{"compound": "TiMo5", "space_group": "P2/m", "system": "(100) face, film 8.2 angstroms in thickness", "method": "DFT (PBE)", "workfunction [eV]": 3.3}
{"compound": "TiNbB2", "space_group": "Amm2", "system": "(010) face, film 6.5 angstroms in thickness", "method": "r2SCAN+rVV10+SOC", "workfunction [eV]": 4.0}
{"compound": "alpha-strontium disilicide", "system": "(001) face, film 8.1 angstroms in thickness", "method": "DFT (PBEsol)", "workfunction [eV]": 3.6}
{"compound": "TiTaS2", "space_group": "Imm2", "system": "(100) face, film 8.2 angstroms in thickness", "method": "DFT (PBE)", "workfunction [eV]": 3.8}
{"compound": "alpha-MoSi2", "space_group": "I4/mmm", "system": "(001) surface, 15.6 Å film", "method": "DFT (PBEsol)", "workfunction [eV]": 4.5, "experimental value": "MoSi2 (I4/mmm): work function = 4.73 eV"}
{"compound": "rock salt lanthanum monoselenide", "system": "(110) face, film 12.8 angstroms in thickness", "method": "DFT (PBE)", "workfunction [eV]": 2.1}
{"compound": "tungsten ditelluride", "space_group": "Pmn21", "system": "2D slab, 2-layer-thick film", "method": "PBE+D3(BJ)", "workfunction [eV]": 4.4, "experimental value": "WTe2 (Pmn21): work function = 4.9 eV ((001) face, laser ARPES)"}
{"compound": "niobium disulfide", "system": "2D slab", "method": "DFT (r2SCAN)", "workfunction [eV]": 5.5}
{"compound": "Ti2CrN3", "space_group": "I4/mmm", "system": "(110) face, film 6.3 angstroms in thickness", "method": "DFT-LDA", "workfunction [eV]": 3.5}
{"compound": "AuCuAl4", "space_group": "Cmme", "system": "(110) face, film 6.6 angstroms in thickness", "method": "DFT (PBEsol)", "workfunction [eV]": 4.6}
{"compound": "HfWN2", "space_group": "P-6m2", "system": "(11-20) face, film 7.3 angstroms in thickness", "method": "DFT (PBE)", "workfunction [eV]": 3.0}
{"compound": "AlCu", "space_group": "R-3m", "system": "(10-11) surface, 7.2 Å film", "method": "DFT (r2SCAN)", "workfunction [eV]": 4.4}
{"compound": "carbon", "space_group": "R-3m", "system": "2D slab, 2-layer-thick film", "method": "DFT (PBE)", "remark": "doubtful", "workfunction [eV]": 4.3, "experimental value": "C (P63/mmc): work function = 4.8 eV (film, 7 layers, Kelvin probe force microscopy in ultra-high vacuum)"}
{"compound": "Fe", "system": "(111) film, about 8 Å thick", "method": "DFT-LDA", "workfunction [eV]": 3.5}
{"compound": "Ru2Pt", "space_group": "Immm", "system": "(001) face, film 12.4 angstroms in thickness", "method": "r2SCAN+D3(BJ)-ATM", "workfunction [eV]": 4.3}
{"compound": "palladium ditelluride", "system": "(10-10) surface slab, ≈11 Å thick, Te → I substitution at the outermost Te sites", "method": "DFT (r2SCAN)", "workfunction [eV]": 5.3}
{"compound": "silicon carbide", "space_group": "Pmma", "system": "(100) face, film 7.5 angstroms in thickness", "method": "DFT (PBEsol)", "workfunction [eV]": 4.7, "experimental value": "SiC (phase not stated): work function = 3.5 eV (apparent (Richardson) work function, thermionic emission)"}
{"compound": "TiNi2Al", "space_group": "Fm-3m", "system": "(110) face, film 8.3 angstroms in thickness", "method": "DFT (PBE)", "workfunction [eV]": 4.2}
{"compound": "CdI2-type vanadium ditelluride", "system": "2D slab, 2-layer-thick film", "method": "PBE+D3(BJ)", "workfunction [eV]": 4.6, "experimental value": "VTe2 (P-3m1): work function = 4.7 eV (film, 1 layer, (001) face, 300 K, synchrotron photoemission)"}
{"compound": "TaNbAsP", "space_group": "Imm2", "system": "(010) face, film 6.8 angstroms in thickness", "method": "DFT-LDA", "workfunction [eV]": 4.9}
{"compound": "Fe2Ni3", "space_group": "R-3m", "system": "(10-11) face, film 4.3 angstroms in thickness", "method": "DFT (PBEsol)", "workfunction [eV]": 4.7}
{"compound": "VWMoSi6", "space_group": "Fmm2", "system": "(100) face, film 4.5 angstroms in thickness", "method": "r2SCAN+SOC", "workfunction [eV]": 4.5}
{"compound": "3R-tantalum disulfide", "system": "2D slab, 5-layer-thick film", "method": "DFT (PBE)", "workfunction [eV]": 6.0, "experimental value": "TaS2 (P63/mmc): work function = 5.6 eV"}
{"compound": "BiSbTe3", "system": "Pb dopant on a Bi site (PbBi) in a sheet, substituted fraction x = 1/4", "method": "DFT (PBEsol)", "workfunction [eV]": 5.1}
{"compound": "CSi3", "space_group": "R3m", "system": "(11-20) surface, 6.8 Å film", "method": "DFT (PBE)", "workfunction [eV]": 4.8}
{"compound": "actinium", "space_group": "Fm-3m", "system": "(110) face, film 11.7 angstroms in thickness", "method": "DFT (r2SCAN)", "workfunction [eV]": 2.7}
{"compound": "γ-molybdenum monocarbide", "space_group": "P-6m2", "system": "(11-20) face, film 4.4 angstroms in thickness", "method": "DFT (PBE)", "workfunction [eV]": 4.2, "experimental value": "MoC (phase not stated): work function = 3.8 eV"}
{"compound": "Ta2NbN3", "system": "(10-10) surface slab, thickness t ≈ 14 Å (ordered-cell indices)", "method": "DFT (PBEsol)", "workfunction [eV]": 4.7}
{"compound": "yttrium monobromide", "space_group": "P-3m1", "system": "2D slab, 3-layer-thick film", "method": "DFT-LDA", "workfunction [eV]": 4.7}
{"compound": "4H-niobium diselenide", "space_group": "P-6m2", "system": "2D slab, 1 ML", "method": "DFT (PBEsol)", "workfunction [eV]": 5.6, "experimental value": "NbSe2 (P63/mmc): work function = 5.9 eV"}
{"compound": "TaMo4", "space_group": "R-3m", "system": "(0001) face, film 4.6 angstroms in thickness", "method": "SCAN", "workfunction [eV]": 3.8}
{"compound": "C54-titanium disilicide", "system": "(001) face, film 10.7 angstroms in thickness", "method": "revPBE", "workfunction [eV]": 3.6, "experimental value": "TiSi2 (Fddd): work function = 3.95 eV"}